Simulation summary

* LiFeS2O8 (C2/m, #12): mBJ maximum site-projected spin moment 4.241 μB [experiment: LiFeS2O8 (P21/c): ordered moment = 4.33 μB (for Fe, 1.85 K, neutron powder diffraction)]
* CuAlCr4S8 (F-43m): PBE0 maximum site-projected spin moment 2.827 μB [experiment: ordered moment = 2.2 μB (for Cr, 2 K, powder neutron diffraction)]